DFT results

Compound  Symmetry  Case  Theory  Remark  Result  experiment
O6 Se2 Sn1  P21/c  temperature: 300, grain: 50, mass of: Sn, mass: 47.9  Boltzmann equation in the hybrid HSE06, with Sn's mass set to 47.9  -  orientationally averaged lattice thermal conductivity κ_lat with boundary scattering in 50 nm grains and a modified mass for one element (HSE06-BTE, T = 300 K) 2.83 W/(m K)  -
Zn4BeS5  I-4m2  -  r²SCAN+rVV10  -  compression modulus 85 GPa  -
LaCoSi3  I4mm  -  r2SCAN  -  calculated VBM–CBM gap 0.0 eV  -
tetragonal Sr2CoOsO6  -  -  r2SCAN  -  largest site-resolved magnetic moment 2.75 Bohr magnetons; saturation magnetisation μ_0M_s 0.00 T; absolute value of the spin polarization at EF 0.00 %; ferromagnetic stabilization energy relative to the lowest competing magnetic order -117 meV per magnetic atom  -
Sn4 Zr5  P63/mcm  -  r²SCAN+rVV10  -  smallest principal value of the plasma frequency tensor 2.31 eV; largest principal plasma frequency 3.61 eV; plasma energy along the a direction 2.31 eV; unscreened plasma frequency along b 2.31 eV; c-axis plasma frequency 3.61 eV; vF (rms) 3.71 10⁵ m/s  -
MnFeCo2  Fm-3m  -  r2SCAN  -  largest site-resolved magnetic moment 3.15 Bohr magnetons; saturation magnetisation μ_0M_s 2.31 T; absolute value of the spin polarization at EF 21 %; ferromagnetic stabilization energy relative to the lowest competing magnetic order 259 meV per magnetic atom  -
Be2PbGeAs4  I-4  -  HSE06  -  calculated VBM–CBM gap 0.4 eV  -
In1 Sb4 Te7  P-3m1  -  r²SCAN+rVV10, harmonic  -  single-axis r.m.s. atomic displacement √⟨u²⟩ of Te at T = 298 K (r2SCAN with van der Waals correction) 0.109 Å  -
In2 N4 Sr3  Pnna  -  HSE06  -  total magnetic moment per atom 0.0 μ_B/atom  -
perovskite YbVO3  -  -  r2SCAN  -  largest site-resolved magnetic moment 1.24 Bohr magnetons; saturation magnetisation μ_0M_s 0.21 T  ordered moment = 1.37 μB (for V, 1.5 K, neutron powder diffraction)
Br1 O1 Ti1  Pmmn  -  rev-vdW-DF2  -  mass per unit volume 4.43 g cm⁻³; energy above the convex hull of competing phases 35 meV/atom; total density of states (TDOS) at EF 0.61 per eV per atom  density = 4.22 g/cm³ (293 K, pycnometry)
As2 Ba1 Mn2 O9  C2  -  r²SCAN+U  the magnetic order is undecided  largest site-resolved magnetic moment 3.23 Bohr magnetons; saturation magnetisation μ_0M_s 0.46 T; ferromagnetic stabilization energy relative to the lowest competing magnetic order 0.0 meV per magnetic atom  -
C1 V3  Cmcm  -  r²SCAN, from the Fermi surface  -  average plasma frequency ωp 3.96 eV  -
Ag2 Be1 Sn1 Te4  I-42m  -  HSE06  -  total magnetic moment per atom 0.0 μ_B/atom  -
ordered CdSe0.2S0.8  R3m  -  a photodiode's simulation (drift-diffusion, with HSE06's gap and carriers and r²SCAN+rVV10's spectrum)  for evenly absorbed light, since the calculation absorbs none  bandwidth (BW) as a photodiode 13.19 GHz; saturation photocurrent per unit area 3313.2 A/cm²  -
alpha-Mg2SiO4  -  -  HSE06, on the structure from r²SCAN+U, of the electrons alone, at long wavelengths  -  refractive index from the HSE06 hybrid functional 1.639; birefringence Δn calculated with HSE06 0.032  refractive index = 1.63 (forsterite, at 589 nm, anisotropic crystal), size of the birefringence = 0.035 (forsterite, at 589 nm)